Computed values

formula; space group; system; method; remark; result; experiment
B2 IrAl; -; -; DFT (PBEsol); doubtful; density of states within about 0.2 eV of the Fermi energy 0.234 states/eV per atom; -
tetragonal neodymium manganese silicide NdMn2Si2; I4/mmm, No. 139; uniaxial strain ε = +2% along [001]; DFT (PBEsol); -; "density of states within about 0.2 eV of the Fermi energy 1.526 states/eV per atom; electron spin polarization in an energy window around E_F 57.12 %; largest on-site spin moment 2.865 μB; energy relative to the unstrained structure 2.272 meV per atom; σ (uniaxial, tension positive) 2.496 GPa"; unstrained NdMn2Si2 (I4/mmm): ordered moment = 2.83 μB (for Nd, 1.6 K, neutron diffraction)